Calculated properties

In the lab, CaSi2 (layered Zintl phase, R-3m) shows a highest zone-centre phonon of 415 cm⁻¹ (powder, Raman spectroscopy). r2SCAN meta-GGA gives 3R-CaSi₂ (remark: without LO-TO splitting) an ω_max(Γ) of 425 cm^-1.